Simulation summary

* CsRhPtPb₂ (space group No. 66): GGA-PBE enthalpy of formation -0.16 eV/atom
* BaNi₂Ga₃ (110) surface (space group No. 63), nonmagnetic calculation: r²SCAN γ_surf 0.83 J/m^2
* ZrO2: monoclinic ZrO2 with 1 H added, in charge state +1, structure 49d27b: PBEsol E_rel (start = 0) -0.46 eV
* LiUN₂ (space group No. 141): r²SCAN average volume per atom 13.4 Å3/atom; vs lab value: volume = 13.31 Å³/atom (diffraction)
* AcIr2 (space group Fd-3m): GGA-PBE enthalpy of formation -0.55 eV/atom
* Sm₆Cu₁₆Al₇ (space group No. 225), interstitial O atom (Oᵢ): r²SCAN (remark: 4f moments left out) E_bind (single O interstitial) 6.41 eV, ΔV_rel(O_i) -7.6 Å^3, difference in total cell magnetic moment (with minus without one interstitial O atom) 0.00 μ_B
* LiRhSe₂ (space group No. 166): HSE calculated bandgap 1.51 eV
* Na₃BaLaO₄ (space group No. 8): r²SCAN calculated bandgap 3.27 eV